Calculated properties

| Compound | Space group | observed | Method | Remark | Result |
|---|---|---|---|---|---|
| Mg12 Nb1 Te16 Zn3 | I-42m, No. 121 | - | r2SCAN+rVV10 | - | theoretical band gap 0.3 eV |
| Hf1 O4 Si1 | I41/amd, No. 141 | highest zone-centre phonon = 1018 cm⁻¹ (Raman spectroscopy) | r2SCAN meta-GGA | without LO-TO splitting | highest Γ-point phonon frequency 1026 1/cm |
| K3LuF6 | Ia-3 | - | r2SCAN meta-GGA | - | net magnetic moment μ 0.0 μB/atom |
| Te2 Tl1 | I4/mcm, No. 140 | - | r2SCAN meta-GGA | - | enthalpy of formation -0.1 eV per atom |